DFT results

## cubic Al$_{31}$N$_{32}$Sc (P-43m, #215)
r²SCAN results
net magnetization: 0.0 μ_B/atom

## orthorhombic B$_3$Fe$_2$Mn (Pmma, #51)
r²SCAN results
net magnetization: 0.0 μ_B/atom

## trigonal C$_9$LiNb$_{12}$O$_6$ (P-31m, #162)
r²SCAN results
net magnetization: 0.0 μ_B/atom

## trigonal CuMo$_3$Te$_6$ (P3m1, #156)
r²SCAN+rVV10 results
remark: the magnetic order is undecided
net magnetization: 0.0 μ_B/atom

## Rh4Zr3Te4 (I-42m)
r²SCAN results
net magnetization: 0.0 μ_B/atom

## clinoenstatite (MgSiO3) (P21/c)
HSE06 results
net magnetization: 0.0 μ_B/atom

## trigonal Al$_2$C$_4$Hf$_5$Sc$_2$Tl$_2$ (P-3m1, #164)
r²SCAN+rVV10 results
net magnetization: 0.0 μ_B/atom

## NaIn2SbN4 (Pmn21)
r²SCAN+rVV10 results
net magnetization: 0.0 μ_B/atom

## hexagonal KPtSi (P6$_3$/mmc, #194)
r²SCAN results
net magnetization: 0.0 μ_B/atom

## monoclinic Ni$_6$Sn$_6$Ta$_5$ (Cm, #8)
r²SCAN results
net magnetization: 0.0 μ_B/atom

## scheelite-type O$_4$ScV (I4$_1$/a, #88)
r²SCAN+rVV10 results
net magnetization: 0.0 μ_B/atom

## rhombohedral CuIrTe$_2$ (R-3m, #166)
r²SCAN+rVV10 results
net magnetization: 0.0 μ_B/atom

## tetragonal Al$_2$Cd$_2$Ni$_3$ (I4/mmm, #139)
r²SCAN results
net magnetization: 0.0 μ_B/atom

## Mg6Hg2Ti4O7 (P-3m1)
r²SCAN results
net magnetization: 0.0 μ_B/atom

## triclinic CaLiMg$_3$N$_4$Y (P1, #1)
r²SCAN results
net magnetization: 0.0 μ_B/atom

## La4O12TaVZn2 (P-1, no. 2)
r²SCAN+U results
remark: the magnetic order is undecided
net magnetization: 0.1 μ_B/atom

## orthorhombic LaRu$_2$Si (Pnma, #62)
r²SCAN+rVV10 results
net magnetization: 0.0 μ_B/atom

## Co5ZnAl4 (P4/mmm)
r²SCAN results
net magnetization: 0.0 μ_B/atom

## rhombohedral C$_2$LiO$_2$Zr$_3$ (R-3m, #166)
r²SCAN results
net magnetization: 0.0 μ_B/atom

## tetragonal O$_{12}$P$_4$W (I-4, #82)
r²SCAN results
net magnetization: 0.0 μ_B/atom

## HgCd4TeSe4 (I-4)
r²SCAN+rVV10 results
net magnetization: 0.0 μ_B/atom

## LiBa32Y16O48F15 (Cm)
r²SCAN results
net magnetization: 0.0 μ_B/atom

## cubic Co$_2$FeSi (F-43m, #216)
r²SCAN results
net magnetization: 1.3 μ_B/atom
measured: Co2FeSi (L2_1 Heusler, Fm-3m): saturation moment per atom = 1.492 μB (5 K, SQUID magnetometry)

## orthorhombic BaCdS$_2$ (Pnma, #62)
r²SCAN+rVV10 results
net magnetization: 0.0 μ_B/atom

## monoclinic Ba$_{15}$O$_{40}$TcTlW$_7$ (Cm, #8)
HSE06 results
net magnetization: 0.0 μ_B/atom

## monoclinic Ca$_2$GaHg (P2$_1$/m, #11)
r²SCAN results
net magnetization: 0.0 μ_B/atom

## rhombohedral ordered IrSb$_{1.5}$As$_{1.5}$ (R-3, #148)
r²SCAN+rVV10 results
net magnetization: 0.0 μ_B/atom

## tetragonal In$_{10}$MgSe$_{16}$ (P-4m2, #115)
r²SCAN+rVV10 results
net magnetization: 0.0 μ_B/atom

## monoclinic CrCuMn$_2$O$_6$ (C2/m, #12)
r²SCAN+U results
remark: the magnetic order is undecided
net magnetization: 0.9 μ_B/atom

## rhombohedral Bi$_3$CsPbTi$_3$ (R-3m, #166)
r²SCAN+rVV10 results
net magnetization: 0.0 μ_B/atom

## Ba4Nb2O9 (P2/c)
MS2 results
net magnetization: 0.0 μ_B/atom

## triclinic B$_8$Co$_8$InMg$_3$ (P-1, #2)
r²SCAN results
net magnetization: 0.0 μ_B/atom